We ran r²SCAN+rVV10 on ordered CuGa0.5Al0.5SeS (C2) and found that its atomic volume is 20 Å³ per atom.
We ran r²SCAN on Bi4O4Se3 (Amm2) and found that its atomic volume is 20 Å³ per atom.
When tetragonal CeC2 is calculated with r²SCAN, the atomic volume is 15 Å³ per atom. As measured, it has a volume of 16.21 Å³/atom (diffraction).
When Zr2O (Pbcn) is calculated with r²SCAN, the atomic volume is 16 Å³ per atom.
We ran r²SCAN on Mg2Pd8Sb (C2/m) and found that its atomic volume is 16 Å³ per atom.
When Li4Pr3Ge4 (Immm) is calculated with r²SCAN, the atomic volume is 21 Å³ per atom. In experiments on it, the volume is 20.36 Å³/atom (200 K, diffraction).
We ran r²SCAN on Fe7Ga (I4/mmm) and found that its atomic volume is 12 Å³ per atom.
We ran r²SCAN on Nb6FeAl (Pm-3) and found that its atomic volume is 17 Å³ per atom.
When ZrTi2C3 (P-3m1) is calculated with r²SCAN, the atomic volume is 11 Å³ per atom.
When ordered LaTe0.25S0.75 (P63/mmc) is calculated with r²SCAN+rVV10, the atomic volume is 27 Å³ per atom.
We ran HSE06+D3 on Bi2Sn5S8 (P-3m1) and found that its atomic volume is 24 Å³ per atom.
When CrTa3Se6 (P6322) is calculated with r²SCAN, the atomic volume is 20 Å³ per atom.
When TiNbB4 (P6/mmm) is calculated with r²SCAN+rVV10, the atomic volume is 9 Å³ per atom.
When Zr2PdAl2 (Pbam) (ISPIN = 1) is calculated with r²SCAN, the atomic volume is 18 Å³ per atom.
When VMo2C2 (R-3m) is calculated with r²SCAN, the atomic volume is 11 Å³ per atom.
We ran r²SCAN on PdIr7N16 (P1) and found that its atomic volume is 9 Å³ per atom.